Calculations on Ag$_2$Ga$_2$TeS$_3$ in C2, #5 with MS-PBEl (remark: doubtful: it includes the strain energy of another functional's geometry) yield a formation enthalpy of -0.38 eV atom⁻¹. Calculations on BaAgCl$_6$ in R-3m, #166 with r2SCAN (remark: without LO-TO splitting) yield an ω$_{max}$(Γ) of 258 cm⁻¹. With PBEsol0, we obtain for Sr$_4$SnSe$_5$ in R-3m, #166 a calculated bandgap of 2.69 eV. With PET-MAD-S 1.6+D3(BJ) (machine-learned potential), we obtain for LuSe$_2$ in C2/m, #12 a V/N of 24.5 Å^3/atom. With PET-OMat-S+D3(BJ) (machine-learned potential), we obtain for chalcopyrite copper aluminum disulfide a V/N of 18.0 Å^3/atom. Experimentally, it has a volume of 18.38 Å³/atom (diffraction). Calculations on GaB$_3$N$_2$As$_2$ in Imm2, #44 with rev-vdW-DF2 yield a V/N of 15.8 Å^3/atom. With MACE-MPA-0 (machine-learned potential), we obtain for AgCNS in Pnnm, #58 (biaxially strained by +0.75% in the (001) plane) (remark: without LO-TO splitting) an ω$_{max}$(Γ) of 2147 cm⁻¹. Measurements on unstrained AgCNS (C2/c) find a highest zone-centre phonon of 2150 cm⁻¹ (powder, Raman). With r2SCAN, we obtain for Sc$_4$NbV$_3$Si$_4$ in I-42m, #121 a V/N of 17.1 Å^3/atom. With optB88-vdW, we obtain for Sr2MgIn3 in Cm a density of states within about 0.2 eV of the Fermi energy of 0.415 states/eV per atom. Calculations on Hg2Cd4SeTe5 in P3m1 with PBEsol (remark: doubtful) yield a lattice contribution to the thermal conductivity normal to the c axis at 300 K of 1.833 W m-1 K-1. Calculations on MgCd$_5$S$_6$ in Cm, #8 (biaxially strained by -1.2% in the (010) plane) with r2SCAN yield a lowest ω$_{opt}$(Γ) (< 0 if imaginary) of 42.22 cm⁻¹, an ε$_∞$ (isotropic average) of 5.117 and a directionally averaged long-wavelength refractive index of 2.262. With SevenNet-l3i5+D3(BJ) (machine-learned potential), we obtain for Zn$_2$HfSiO$_6$ in R3, #146 a Hill shear modulus of 97.67 GPa, a polycrystalline Young's modulus (Hill) of 254.9 GPa, a C$_{11}$ of 390.2 GPa, a C$_{12}$ of 175.3 GPa, a C$_{13}$ of 145.5 GPa and a C$_{33}$ of 281.7 GPa. With PBEsol, we obtain for Hf4ZnGeC2 in P-6m2 a Hill shear modulus of 87.21 GPa, a polycrystalline Young's modulus (Hill) of 218.4 GPa, a C$_{11}$ of 287.5 GPa, a C$_{12}$ of 89.18 GPa, a C$_{13}$ of 81.56 GPa and a C$_{33}$ of 245.8 GPa. With HSEsol, we obtain for BeZn$_2$CdSe$_4$ in P-42m, #111 (in the BeZn$_2$CdS$_4$ lattice) a calculated direct gap E$_g$,dir of 2.937 eV. Calculations on TiMo3S6Te2 in P3m1 (+1.5% biaxial strain in the (0001) plane) with r²SCAN+D3(BJ) yield a (0001) out-of-plane strain of -0.625 %. Calculations on As$_2$SnSe$_5$ in P1, #1 with PET-OMAD-S+D3(BJ) (machine-learned potential) (remark: without LO-TO splitting) yield an ω$_{max}$(Γ) of 263 cm⁻¹.